Computed values

## pyrite-type ZnSe2 [Pa-3], gap: HSE06, wavelength: 589, thickness: 500
r²SCAN with independent particles and HSE06's gap results
variation of the optical absorption onset with polarisation: 0.00 eV
optical absorption coefficient α at 589 nm: 0.33 per μm
photovoltaic efficiency limit for an absorber thickness of 500 nm: 14.8 %
electronic contribution to the relative permittivity at the independent-particle level: 9.21

## tetragonal calcium titanium oxide [#140], gap: HSE06, wavelength: 589, thickness: 500
r²SCAN with independent particles and HSE06's gap results
variation of the optical absorption onset with polarisation: 0.07 eV
optical absorption coefficient α at 589 nm: 0.00 per μm
photovoltaic efficiency limit for an absorber thickness of 500 nm: 0.0 %
electronic contribution to the relative permittivity at the independent-particle level: 4.97
V-number: 19.3
observed: CaTiO3 (Pnma): electronic permittivity = 5.7 (single crystal, infrared reflectivity fit)